First-principles data

Task: estimate the PET-OMat-S (machine-learned potential) result for Al6Ga3ZrHf2 [Fmmm] (under 6 GPa).
Answer: volume 16.6 Å³ per atom

Q: What does MS1 give for AuNbTaHf [I4/mmm]?
A: The volume is 18.1 Å³ per atom.

Q: What does PBEsol give for InB3P2As2 [Cm]?
A: The ⟨d⟩ from the B site to its 4 NNs is 2.079 Å.

Q: What does HSE06 give for Ca5OSe4 [I-4m2] (lattice parameters set to Cd5OSe4 values)?
A: The calculated band gap is 3.86 eV.

Q: What does HSE06 give for TiLi2Na2O4 [C2/m]?
A: The calculated band gap is 4.19 eV.

Q: What does SevenNet-0+D3(BJ) (machine-learned potential) give for ScInO3 [Pnma]?
A: The bulk modulus B0 is 148 GPa.

Q: What does HSE06 give for Fe3Ta2Sc [P4/mmm] (remark: doubtful)?
A: The volume is 16.3 Å³ per atom.

Q: What does r²SCAN+D4 give for CuAl [P6/mmm] (under uniaxial strain of -1.2% in the [1-100] direction)?
A: The volume is 14.7 Å³ per atom.
Experiment gives unstrained CuAl (C2/m) a volume of 14.03 Å³/atom (diffraction).

Task: estimate the HSE06 result for SnHgLi2SeTe3 [Cm] (under uniaxial strain of +0.8% in the [010] direction).
Answer: largest Se–ligand distance in the first coordination shell 2.762 Å and mean lateral strain ε_lat -0.253 %

Q: What does rev-vdW-DF2 give for ZrRu2Sn [Fm-3m] (-1% biaxial strain in the (001) plane)?
A: The calculated band gap is 0.00 eV.

Task: estimate the PET-OMAD-S (machine-learned potential) result for Zr3ScN [Pm-3m].
Answer: bulk modulus B0 123 GPa

Q: What does PBEsol give for Al2NP [R3m] (-4.5% biaxial strain in the (0001) plane) (remark: without LO-TO splitting)?
A: The highest Γ-point phonon frequency is 647 cm^-1.